Computed values

When Y3GaO6 (Cmc21) at ambient pressure is measured, the band gap is 5.49 eV (powder, UV-visible absorption). Calculations on Y3GaO6 (Cmc21) (at 10 GPa) with LDA yield a computed energy gap of 3.87 eV.

Calculations on Ru3Pd3Al5Ge (Cmm2) with GGA-PBEsol yield a computed energy gap of 0.00 eV.

Calculations on orthorhombic calcium lead telluride CaPb2Te3 (Immm) (with the lattice vectors of CaSn2Te3) with DD-RSH-CAM yield a computed energy gap of 1.44 eV.

With r²SCAN, we obtain for Ti3NbCoAl5 (P4mm) (-3% uniaxial strain along [001]) a computed energy gap of 0.00 eV.